{"formula": "rhombohedral Y5C", "sg": "R-3m, No. 166", "case": "neutral missing C atom (VC), 24-atom cell", "xc": "r2SCAN+D3(BJ)+SOC", "density of states N(E) averaged over approximately E_F ± 0.4 eV [states/eV per atom]": 1.288}
{"formula": "monoclinic Y3Sc2AlN6", "sg": "C2/m, No. 12", "xc": "PET-OMat-S (machine-learned potential)", "average volume per atom [A^3/atom]": 12.7}
{"formula": "monoclinic Pd2Au2Cu", "sg": "C2/m, No. 12", "xc": "DFT-HSE06", "remark": "doubtful: it includes the strain energy of another functional's geometry", "E_f [eV per atom]": -0.16}
{"formula": "monoclinic Ba2SbSnP(0 1 0) slab", "sg": "P21/m, No. 11", "case": "4.6 Å film", "xc": "DFT-PBEsol", "ionization potential (IP) [eV]": 3.59}
{"formula": "tetragonal In2TeS4(1 0 0) slab", "sg": "I4/m, No. 87", "case": "10.9 Å film", "xc": "DFT-r2SCAN", "γ_surf [J/m^2]": 0.26}
{"formula": "orthorhombic HfMoN2", "sg": "Pnma, No. 62", "xc": "r2SCAN+SOC", "remark": "doubtful: it includes the strain energy of another functional's geometry", "E_f [eV per atom]": -1.26}
{"formula": "tetragonal U2Pt2In", "sg": "P4/mbm, No. 127", "xc": "DFT-HSE06", "remark": "not the ground state", "density of states N(E) averaged over approximately E_F ± 0.2 eV [states/eV per atom]": 0.580, "spin polarisation in the vicinity of the Fermi level [%]": -6.53, "largest on-site spin moment [μ_B]": 1.968}
{"formula": "AgP2VS6", "case": "substitutional Sb on the P site (Sb_P) in a sheet, 1 in 4", "xc": "DFT-PBEsol", "remark": "not the ground state", "calculated HOMO-LUMO gap [eV]": 0.000}
{"formula": "rhombohedral InGaZnO4", "sg": "R3m, No. 160", "case": "substitutional Ir on the In site (IrIn), 1 in 7", "xc": "MACE-MPA-0 (machine-learned potential)", "ΔE_sub [eV]": 3.03}
{"formula": "orthorhombic ordered Sr0.75Ca0.25PdAg", "sg": "Pmm2, No. 25", "xc": "DFT-r2SCAN", "bulk modulus B [GPa]": 73}
{"formula": "monoclinic Ta2SnO6", "sg": "C2/m, No. 12", "xc": "BLYP", "E_f [eV per atom]": -2.76}
{"formula": "NiAl", "sg": "P213", "xc": "EAM (force field)", "average volume per atom [A^3/atom]": 14.3, "observed": "NiAl (Pm-3m): volume 11.96 Å³/atom (diffraction)"}